1. TaBeB (space group P-6m2): DFT (PBE) crystal density 11.14 g/cm³, energy of cohesion 6.72 eV/atom, Fermi-level density of states 0.06 per eV per atom
2. LiOsB (space group Fddd): DFT (r2SCAN) shear modulus G 40 GPa, Young's modulus E 112 GPa
3. argyrodite Na6PS5I: r2SCAN+rVV10 crystal density 2.07 g/cm³, E_compound − E_competing phases 92 meV atom⁻¹, energy of cohesion 3.17 eV/atom
4. A15 Mo3Pt: DFT (r2SCAN) formation enthalpy -0.10 eV/atom
5. MnNiGe (space group F-43m): DFT (r2SCAN) compression modulus 119 GPa
6. Ce2RhIn8 (space group P4/mmm): DFT (r2SCAN) maximum local magnetic moment 0.96 μ_B, magnetisation μ_0M 0.00 T, abs((N_↑ − N_↓)/(N_↑ + N_↓)) at E_F 0.0 %, energy of the lowest non-ferromagnetic order relative to the ferromagnetic state -8 meV per magnetic atom; vs observed: ordered moment = 0.55 μB (alternating CeRhIn5 and CeIn3 layers, for Ce, neutron scattering)
7. Cs3SeF (space group Pm-3m): r2SCAN+rVV10 magnetization M 0.00 μB per atom
8. Rb2(OH)2·H2O (space group Cm): r2SCAN+rVV10 magnetization M 0.00 μB per atom
9. CsThCl3F2 (space group Pnma): r2SCAN+rVV10 computed band gap 3.90 eV
10. magnesium oxalate (MgC2O4) (space group P21/c): hybrid DFT (HSE06) magnetization M 0.00 μB per atom
11. SrB2O3F2 (space group P63cm): DFT (r2SCAN) crystal density 4.12 g/cm³, E_compound − E_competing phases 16 meV atom⁻¹, energy of cohesion 6.24 eV/atom
12. TaPdPt (space group Ama2): DFT (r2SCAN) formation enthalpy -0.67 eV/atom
13. BaBiBS4 (space group C2/m): DFT (r2SCAN) magnetization M 0.00 μB per atom
14. MgFeRu4Sb2 (space group I41/amd): r2SCAN+rVV10 crystal density 10.18 g/cm³, E_compound − E_competing phases -12 meV atom⁻¹, energy of cohesion 5.09 eV/atom, Fermi-level density of states 0.21 per eV per atom
15. Zr4Ti2Zn9Al3 (space group R-3m): DFT (PBE) formation enthalpy -0.33 eV/atom
16. Cs2TeO3 (space group P-3): r2SCANh computed band gap 4.64 eV
17. Cu2SiSe2S (space group Cc): hybrid DFT (HSE06) computed minimum vertical gap between the valence and conduction bands 1.75 eV, crystal density 4.83 g/cm³, E_compound − E_competing phases 24 meV atom⁻¹
18. RbMn2PPo (space group I4mm): DFT (r2SCAN) V/N 27.8 Å³/atom
19. Cs3Tl2Cl5 (space group I4/m): hybrid DFT (HSE06) computed minimum vertical gap between the valence and conduction bands 5.14 eV
20. RhV2O5F (space group Pmn21): DFT (r2SCAN) E_compound − E_competing phases 25 meV atom⁻¹, Fermi-level density of states 0.08 per eV per atom
21. CsAs2F7 (space group P2/c): DFT (r2SCAN) magnetization M 0.00 μB per atom
22. BaCdPb (space group P-6m2): DFT (r2SCAN) formation enthalpy -0.59 eV/atom
23. CaMnSi (space group P4/nmm): r2SCAN+rVV10 crystal density 3.32 g/cm³, E_compound − E_competing phases -71 meV atom⁻¹, energy of cohesion 4.03 eV/atom
24. EuBe2Ge2 (space group I4/mmm): DFT (r2SCAN) maximum local magnetic moment 6.78 μ_B, magnetisation μ_0M 1.00 T, abs((N_↑ − N_↓)/(N_↑ + N_↓)) at E_F 32 %, energy of the lowest non-ferromagnetic order relative to the ferromagnetic state 21 meV per magnetic atom
25. (PH2Cl)(PCl3)(POCl3)·H2O (space group P1): r2SCAN+D4 position of the strongest Raman peak above 50 cm⁻¹ 483 1/cm, scattering efficiency S of the strongest band at Raman shifts above 50 cm⁻¹ 86.1 10⁻⁹ per cm and steradian, differential Raman cross-section per unit volume summed over all non-LO lines above 50 cm⁻¹ 826.6 10⁻⁹ per cm and steradian, integrated intensity of the strongest Raman peak relative to the total above 50 cm⁻¹ (LO modes excluded) 10 %, ω_max(Γ) without LO-TO splitting 3572 1/cm
26. YBC (space group Cmcm): rev-vdW-DF2 formation enthalpy -0.53 eV/atom
27. K3La3Te2S4 (space group P-3m1): r2SCAN+rVV10 E_compound − E_competing phases 25 meV atom⁻¹, energy of cohesion 4.76 eV/atom
28. LiGd2MgAl2 (space group C2/m): DFT (r2SCAN) compression modulus 53 GPa
29. chalcopyrite copper indium sulfide: r2SCAN+rVV10 S release energy relative to solid S 1.10 eV per S atom, first-step mass loss due to S release 5.3 %
30. TlGdS2 (space group R-3m): DFT (r2SCAN) maximum local magnetic moment 6.97 μ_B, magnetisation μ_0M 0.00 T, energy of the lowest non-ferromagnetic order relative to the ferromagnetic state -3 meV per magnetic atom
31. Li2Co4O5 (space group I-4m2): DFT (r2SCAN) computed band gap 1.12 eV
32. Li2BaW2O8 (space group P321): an optimally tuned hybrid (PBE-based, with a spin-orbit correction) excess of the minimum direct energy gap over E_g as predicted by the optimally tuned hybrid 0.11 eV